Task: estimate the r²SCAN result for AgAlTiS4 [No. 5].
Answer: heat of formation -1.05 eV atom⁻¹

Task: estimate the HSE06 result for ScCuHf2N4 [No. 63] (remark: doubtful: it includes the strain energy of another functional's geometry).
Answer: heat of formation -1.32 eV atom⁻¹

Q: What does rVV10 give for C26H18N4Ni [No. 36] (remark: doubtful)?
A: The hole effective mass (harmonic mean over directions) is 5.481 m0.

Task: estimate the SG4 result for InIrLi2 [No. 139].
Answer: cell volume per atom 14.8 Å³ per atom
Experiment gives InIrLi2 (Fm-3m) a volume of 17.01 Å³/atom (diffraction).

Q: What does PBE0-1/3 give for ScSiO [R-3m]?
A: The calculated band-gap energy is 1.91 eV.

Task: estimate the r²SCAN result for Sc6O [No. 162].
Answer: cell volume per atom 21.1 Å³ per atom

Task: estimate the WC result for Cs2GeBr4 [No. 139].
Answer: calculated min. direct gap 1.132 eV

Q: What does r2SCANh give for NaSnF2I [No. 11]?
A: The calculated min. direct gap is 3.926 eV.

Task: estimate the r²SCAN result for Sb4AlN3As2 [No. 8].
Answer: average DOS within approximately ±0.2 eV of the Fermi level 0.124 states/eV per atom

Q: What does PBEsol give for Hg2Cd2STe3 [No. 47]?
A: The average DOS within approximately ±0.2 eV of the Fermi level is 0.360 states/eV per atom.

Task: estimate the r²SCAN result for Cs2CuMnI5Cl [No. 42] (spins up-up-down).
Answer: maximum spin magnetic moment on a single atom 3.937 μ_B and energy relative to the ferromagnetically initialized state 10.96 meV per Mn atom

Task: estimate the r2SCAN0 result for Sr2CaCl6 [No. 71].
Answer: calculated band-gap energy 7.63 eV

Q: What does r²SCAN give for ScHfPt4Si2 [No. 38]?
A: The K0 is 206 GPa.

Q: What does PET-MAD-S 1.6 (machine-learned potential) give for MoTi3S6Se2 [No. 12]?
A: The lowest zone-center optical phonon frequency (negative if imaginary) is 82.49 cm⁻¹.

Task: estimate the r²SCAN result for Ti4MoCo [No. 65].
Answer: calculated band-gap energy 0.00 eV

Task: estimate the LDA result for RuS2 [No. 164] (remark: doubtful: it includes the strain energy of another functional's geometry).
Answer: energy difference ΔE vs. the pyrite-type (Pa-3) polymorph 467.9 meV/atom

Task: estimate the LDA result for CuNiAgIn [No. 25].
Answer: average DOS within approximately ±0.2 eV of the Fermi level 0.444 states/eV per atom

Task: estimate the PBEsol result for Li2S [No. 62].
Answer: transverse acoustic velocity vT in polycrystalline form 3.733 km/s and Debye temperature from elastic constants 512.1 K

Task: estimate the SOGGA result for Ag6Au2In [Immm] (on the lattice of Cu2Ag6In).
Answer: calculated band-gap energy 0.00 eV

Q: What does r2SCAN+D4 give for Mg2Au2Ga [Immm] (remark: doubtful: it includes the strain energy of another functional's geometry)?
A: The heat of formation is -0.45 eV atom⁻¹.

Q: What does r²SCAN give for BaPb5 [No. 191]?
A: The density is 9.737 g/cc, the average nearest-neighbor distance ⟨dNN⟩ is 3.329 angstrom, the unit cell dimension a is 5.634 angstrom, the c-axis lattice parameter is 7.279 angstrom and the average first-shell bond length around the Pb site is 3.416 angstrom.

Q: What does r²SCAN give for CoAlF6 [No. 148]?
A: The cell volume per atom is 11.1 Å³ per atom.

Q: What does HSE06 give for AlPTe2Se2 [No. 1]?
A: The effective mass of electrons is 0.57 m0.

Task: estimate the SevenNet-l3i5 (machine-learned potential) result for LaCuSb2O7Cl [No. 123] (at 6 GPa).
Answer: cell volume per atom 14.5 Å³ per atom

Task: estimate the r²SCAN result for MgHg2Se3 [No. 9].
Answer: transverse acoustic velocity vT in polycrystalline form 1.521 km/s and Debye temperature from elastic constants 167.2 K

Q: What does r²SCAN give for MgTaCo2 [No. 225] (on the lattice of MgTaRu2)?
A: The elastic stiffness constant C12 is 52.86 GPa, the elastic stiffness constant C44 is 78.00 GPa, the maximum spin magnetic moment on a single atom is 1.014 μ_B, the νH is 0.199, the polycrystalline longitudinal sound velocity is 4.688 km/s and the transverse acoustic velocity vT in polycrystalline form is 2.873 km/s.

Task: estimate the BEEF-vdW result for LiYbO2 [No. 166].
Answer: elastic stiffness constant C13 29.99 GPa, elastic stiffness constant C33 124.1 GPa, elastic stiffness constant C44 27.24 GPa, νH 0.305, polycrystalline longitudinal sound velocity 4.446 km/s and transverse acoustic velocity vT in polycrystalline form 2.354 km/s

Task: estimate the HSE06 result for Pb4SSe2Te [Cccm].
Answer: median ħω of optical transitions 2.928 eV

Q: What does BEEF-vdW give for Pt3PdSe8 [No. 166] (on the lattice of Pt3PdS8)?
A: The average DOS within approximately ±0.4 eV of the Fermi level is 0.331 states/eV per atom.

Q: What does MACE-MPA-0 (machine-learned potential) give for Cu4O3 [I41/amd] (-1.5% uniaxial strain along [100])?
A: The E(ε) − E(0) is 0.758 meV/atom and the axial stress under uniaxial loading (tensile positive) is -1.313 GPa.

Q: What does MACE-MPA-0 (machine-learned potential) give for Pd2Sn [No. 36]?
A: The heat of formation is -0.51 eV atom⁻¹.

Q: What does r2SCAN-L give for Ni3Te4 [No. 166]?
A: The average DOS within approximately ±0.2 eV of the Fermi level is 0.732 states/eV per atom.